{"formula": "CaMg2FeNi8", "sg": "R-3m", "case": "double counting: fixed, kelvin: 600", "xc": "PBEsol+DMFT at 600 K with a fixed double counting", "magnetic-ion character at the poorer band edge in DMFT, set to 0 if gapless or if a wide band determines the gap [%]": 0.0}
{"formula": "SrPtSi₃", "sg": "I4mm, No. 107", "xc": "PBE", "volumetric mass density [g cm⁻³]": 6.49, "energy relative to competing phases [meV per atom]": -62, "E_coh per atom [eV per atom]": 4.82, "density of states at the Fermi level [per eV per atom]": 0.32}
{"formula": "beta-GaO(OH)", "xc": "r²SCAN", "formation energy [eV per atom]": -1.71, "lab value": "GaO(OH) (Pnma): formation enthalpy = -705.1 kJ/mol (powder, from solubility measurements and heat-capacity entropy)"}
{"formula": "RbRa2Nb3O10", "sg": "P1", "xc": "HSE06", "calculated min. direct gap [eV]": 4.11, "volumetric mass density [g cm⁻³]": 6.73}